Computed values

Task: estimate the PBE+D3(BJ) result for AgBiS₂ (#166).
Answer: computed lowest direct band-gap energy E_dir 1.109 eV

In the lab, unstrained Sr6GaN5 (P63/mcm) shows a volume of 20.85 Å³/atom (173 K, diffraction).
Q: What does DFT-PBEsol give for Sr₆GaN₅ (#193) (+2% (0001) biaxial strain)?
A: The average volume per atom is 21 Å³/atom.

In experiments on unstrained Si (diamond cubic, Fd-3m), the band gap is 1.1 eV.
Task: estimate the PBE0@PBE result for Si (C2/m) (+3.6% uniaxial strain along [100]).
Answer: computed energy gap 1.5 eV

Task: estimate the MACE-MPA-0+D3(BJ) (machine-learned potential) result for ScIn₂AlO₆ (#146).
Answer: lowest ω_opt(Γ) (< 0 if imaginary) 137.2 cm-1

Q: What does DFT-r2SCAN give for Sr₂ZrTiO₆ (#25) (external pressure of 6 GPa)?
A: The lattice parameter along the a axis is 4.000 Å, the lattice parameter b is 7.926 Å, the lattice parameter c is 4.043 Å, the theoretical density is 5.315 g/cm³, the mean nearest-neighbour distance is 2.087 Å and the minimum first-shell coordination distance d_min of Sr is 2.690 Å.

Q: What does PBE+D3(BJ) give for TiMo₃Se₄Te₄ (#156)?
A: The mean density of states in a window of roughly ±0.4 eV centred on E_F is 0.332 states/eV per atom.

Q: What does PET-OMat-S (machine-learned potential) give for Hf₂Cr₃N₅ (#139) (remark: not the ground state)?
A: The average volume per atom is 10 Å³/atom.

Q: What does DFT-PBE give for Ba₂Co₃P₄ (#72)?
A: The lattice parameter along the a axis is 10.87 Å, the lattice parameter b is 13.70 Å and the lattice parameter c is 5.216 Å.

Task: estimate the DFT-PBE result for Nb₂VN₃ (#187).
Answer: enthalpy of formation -1.1 eV per atom

Task: estimate the PBE+U result for Ca₂LaFeO₆ (#148) (-3.6% (0001) biaxial strain).
Answer: largest single-site spin moment (m_max) 3.074 μ_B

Q: What does DFT-PBEsol give for ScRh₆C₂Se₂ (#6) (+1% (010) biaxial strain)?
A: The maximum distance from Sc to its first-shell neighbors is 2.534 Å and the ε_zz (z normal to the (010) plane) is -1.335 %.

Task: estimate the DFT-PBE result for Sn4Ge3 (C2/m) (+1.2% biaxial strain in the (010) plane).
Answer: maximum distance from Sn to its first-shell neighbors 3.739 Å and ε_zz (z normal to the (010) plane) -1.789 %

Q: What does DFT-r2SCAN give for PtNiSi (#216)?
A: The mean density of states in a window of roughly ±0.2 eV centred on E_F is 0.575 states/eV per atom and the avg. Fermi velocity v_F is 7.060 10⁵ m/s.

Q: What does SCAN give for KSn₂Br₅ (#140) (remark: doubtful: it includes the strain energy of another functional's geometry)?
A: The enthalpy of formation is -1.2 eV per atom.

Task: estimate the DFT (LDA) result for GeSn₂C₂ (#44) (remark: doubtful: the average over energy may be far from the value at the Fermi level itself, and can even change the other way).
Answer: mean density of states in a window of roughly ±0.2 eV centred on E_F 0.306 states/eV per atom

Task: estimate the DFT-PBE result for ZrTaSnS₆ (#156) (external pressure of 4 GPa).
Answer: mean density of states in a window of roughly ±0.2 eV centred on E_F 0.261 states/eV per atom

Q: What does DFT-PBEsol give for Ga5P4As (R3m) (+1.6% uniaxial strain along [1-100], other dimensions held)?
A: The mean nearest-neighbour distance is 2.369 Å, the minimum first-shell coordination distance d_min of Ga is 2.358 Å and the maximum distance from Ga to its first-shell neighbors is 2.451 Å.

In the lab, CdAl2S4 (defect chalcopyrite, I-4) shows a bulk modulus of 44.6 GPa (second-order Birch-Murnaghan fit, high-pressure X-ray diffraction).
Task: estimate the revPBE+D3(BJ) result for spinel CdAl₂S₄.
Answer: K_0 89 GPa

In the lab, BaSnO3 (Pm-3m) shows a band gap of 3.1 eV (perovskite).
Q: What does GW (G0W0@PBE) give for cubic BaSnO₃ (#221)?
A: The computed energy gap is 2.0 eV.

Task: estimate the DFT-PBEsol result for Mn₂RuPtAs₂ (#31).
Answer: theoretical density 10.62 g/cm³, mean nearest-neighbour distance 2.430 Å, lattice parameter along the a axis 3.796 Å, lattice parameter b 6.196 Å, lattice parameter c 7.391 Å and average of the 9 shortest interatomic distances from the As site 2.569 Å

Task: estimate the DFT-r2SCAN result for Rb₂PbCuBr₆ (#225) (remark: doubtful).
Answer: mean density of states in a window of roughly ±0.2 eV centred on E_F 0.205 states/eV per atom

Task: estimate the DFT-PBEsol result for InGa₂Al₂As₅ (#119).
Answer: average volume per atom 24 Å³/atom

Q: What does DFT-PBEsol give for AuPb₄ (#68) (starting from the Ccca structure)?
A: The mean density of states in a window of roughly ±0.2 eV centred on E_F is 0.500 states/eV per atom.

When unstrained ZnGeAs2 (I-42d) is measured, the volume is 22.40 Å³/atom (diffraction).
Q: What does DFT-PBEsol give for chalcopyrite ZnGeAs₂ (-1.5% (110) biaxial strain)?
A: The average volume per atom is 22 Å³/atom.

Q: What does PW91 give for Ti₂AgAl₅ (#3)?
A: The mean density of states in a window of roughly ±0.2 eV centred on E_F is 0.647 states/eV per atom.

Task: estimate the LAK result for gamma-Ni (remark: doubtful: it includes the strain energy of another functional's geometry).
Answer: energy relative to bcc -129.8 meV/atom

Task: estimate the optB88-vdW result for Ge₂Si₅C₅ (#156) (external pressure of 1 GPa).
Answer: computed energy gap 0.0 eV

Task: estimate the DFT-PBEsol result for BaSrTi₂O₆ (#6) (external pressure of 3 GPa).
Answer: average volume per atom 12 Å³/atom

Task: estimate the optB88-vdW result for SnPtTe₄ (#12).
Answer: average volume per atom 30 Å³/atom

Task: estimate the PBE0@PBE result for ordered Sn₀.₇₅Si₀.₂₅O₂ (#65).
Answer: computed lowest direct band-gap energy E_dir 3.578 eV

Q: What does HSE06@PBE give for CsTlCl₃ (#225)?
A: The computed lowest direct band-gap energy E_dir is 2.289 eV.

Q: What does DFT-r2SCAN give for LiSbSe₂ (#8) (remark: doubtful: it includes the strain energy of another functional's geometry)?
A: The enthalpy of formation is -0.7 eV per atom.